Simulation summary

Sr10As2Se7 (space group Pnnm)
functional: r2SCAN meta-GGA
compression modulus: 40 GPa

pyrite-type PtO2
functional: r2SCAN meta-GGA
compression modulus: 289 GPa
measured: bulk modulus 314 GPa

HgBiO2Cl (space group C2/m)
functional: r²SCAN+D4
compression modulus: 47 GPa

CoHfB2O6 (space group R-3)
functional: r²SCAN+U
compression modulus: 166 GPa

Ba2La2Cu5Au (space group P-3m1)
functional: r2SCAN meta-GGA
compression modulus: 34 GPa

Zr5Si4 (space group P63/mcm)
functional: r2SCAN meta-GGA
compression modulus: 135 GPa

W2Cs3Si2N8 (space group I-42d)
functional: r2SCAN meta-GGA
compression modulus: 132 GPa

AlSbO3 (space group R-3)
functional: r²SCAN+rVV10
compression modulus: 49 GPa

GdCo2AsN (space group Cmcm)
functional: r2SCAN meta-GGA
compression modulus: 149 GPa

Al2Fe3 (space group Pmmm)
functional: r2SCAN meta-GGA
compression modulus: 100 GPa

Zr6CN5 (space group C2/m)
functional: r2SCAN meta-GGA
compression modulus: 255 GPa

LaBiGeO6 (space group P312)
functional: r2SCAN meta-GGA
compression modulus: 140 GPa